First-principles data

Compound; Space group; Case; Theory; Result; measured
hexagonal Cs₂Zn₂AsP; P6̄m2, no. 187; -; AM05; computed smallest direct gap 0.439 eV; -
orthorhombic In₂Ga₃AlAs₆; C222, no. 21; -1.5% biaxial strain in the (001) plane; vdW-DF-cx; computed smallest direct gap 0.424 eV; -
Pb4TaNbO9; P3c1; -; r2SCAN meta-GGA; computed smallest direct gap 2.702 eV; -
rhombohedral PbZrO₃; R3̄, no. 148; -; DD-RSH-CAM; computed smallest direct gap 5.424 eV; -
tetragonal ZrTiO₄; P4̄2₁m, no. 113; +2% uniaxial strain along [001]; evGW0@r2SCAN; computed smallest direct gap 4.377 eV; unstrained ZrTiO4 (alloy, Pbcn): band gap = 3.65 eV (diffuse reflectance at room temperature)
orthorhombic NOCl; Pnma, no. 62; at 1 GPa; r2SCANh; computed smallest direct gap 2.804 eV; -
triclinic Cu₄In₂Al₂S₆TeSe; P1, no. 1; at 0.5 GPa; r2SCAN meta-GGA; computed smallest direct gap 0.983 eV; -
orthorhombic Ga₅ScN₆; Pmm2, no. 25; on the lattice of Ga5AlN6; LAK; computed smallest direct gap 3.119 eV; -
Na5HF4; C2/m; -; HSE06 hybrid DFT; computed smallest direct gap 6.935 eV; -
monoclinic Bi₇SbTe₁₂; Pm, no. 6; -; rev-vdW-DF2; computed smallest direct gap 0.369 eV; -
trigonal H₂Zn₂O₃; P3̄m1, no. 164; -; rev-vdW-DF2; computed smallest direct gap 1.583 eV; -
orthorhombic Ge₂N₂O; Cmc2₁, no. 36; +1.5% uniaxial strain along [100]; PBEsol+D3(BJ); computed smallest direct gap 2.838 eV; -
monoclinic Cd₃Be₂STe₄; Cm, no. 8; +3% shear strain between [010] and [100]; r2SCAN meta-GGA; computed smallest direct gap 1.603 eV; -
monoclinic Cs₂Rb₂AgAuP₂; C2, no. 5; +3.6% shear strain between [010] and [100]; PBEsol+D3(BJ); computed smallest direct gap 0.960 eV; -
monoclinic C₂₀H₂₈F₂O₄; P2₁/c, no. 14; -; HSE06+D3(BJ); "computed smallest direct gap 5.365 eV; shear modulus (Hill average) 4.55 GPa; Young's modulus (Hill average) 11.68 GPa; Poisson's ratio (Hill average) 0.283"; -
monoclinic Na₂CdSiSe₃Te; Cm, no. 8; at 0.5 GPa; AK13; computed smallest direct gap 2.571 eV; -